Calculated properties

Li11Ti5O16 in P-1 / r2SCAN meta-GGA / cell volume per atom: 8.8 Å³/atom
HgCdTa2O7 in Imma / HSE06 hybrid DFT / cell volume per atom: 12.9 Å³/atom
Si3C5 in P-43m / r2SCAN+rVV10 / cell volume per atom: 9.1 Å³/atom
Cr2Mo3O12 in C2/c / r2SCAN meta-GGA / cell volume per atom: 16.6 Å³/atom
Rb2SiO3 in Cmce / r2SCAN meta-GGA / cell volume per atom: 17.8 Å³/atom; vs measured: Rb2SiO3 (P21/c): volume 19.01 Å³/atom (diffraction)
Y3IrGe2 in Pnma / r2SCAN meta-GGA / cell volume per atom: 23.2 Å³/atom
TiWB2 in Cmcm / r2SCAN meta-GGA / cell volume per atom: 10.2 Å³/atom
Zn3MoN4 in P63mc / HSE06 hybrid DFT / cell volume per atom: 12.2 Å³/atom; vs measured: Zn3MoN4 (Pmn21): volume 12.33 Å³/atom (295 K, diffraction)
Ta2IrAl3 in Cmcm / r2SCAN meta-GGA / cell volume per atom: 15.3 Å³/atom
Li17Zn15N16 in Cmm2 / r2SCAN meta-GGA / cell volume per atom: 9.5 Å³/atom
rock-salt LaO in Fm-3m / r2SCAN+rVV10 / cell volume per atom: 16.9 Å³/atom
Er8AuAl7O24 in P-1 / r2SCAN0 / cell volume per atom: 10.2 Å³/atom
stage-1 LiC6 / r2SCAN meta-GGA / cell volume per atom: 8.4 Å³/atom
NaSn2Sb2 in R-3m / r2SCAN+rVV10 / cell volume per atom: 30.2 Å³/atom
Co2Ni in P-3m1 / r2SCAN meta-GGA / cell volume per atom: 10.6 Å³/atom
CdZr3Se3S4 in R-3 / r2SCAN+rVV10 / cell volume per atom: 25.1 Å³/atom
Cs3YI6 in P21/c / PBE0 / cell volume per atom: 55.0 Å³/atom
Ir2Si in P4/nmm / r2SCAN meta-GGA / cell volume per atom: 14.3 Å³/atom
TlCu2Se2 in I4/mmm / r2SCAN meta-GGA / cell volume per atom: 21.3 Å³/atom
CoRh4Cd2SiB2 in P4/mbm / r2SCAN meta-GGA / cell volume per atom: 12.4 Å³/atom
Ca5Al6O14 in Cmc21 / r2SCAN meta-GGA / cell volume per atom: 12.7 Å³/atom; vs measured: volume 12.70 Å³/atom (diffraction)
Mn2CoAlC in P4/mmm / r2SCAN meta-GGA / cell volume per atom: 11.7 Å³/atom
Os5Pd2 in R-3m / r2SCAN meta-GGA / cell volume per atom: 14.3 Å³/atom
TiV2O7 in Pa-3 / r2SCAN+U / cell volume per atom: 15.8 Å³/atom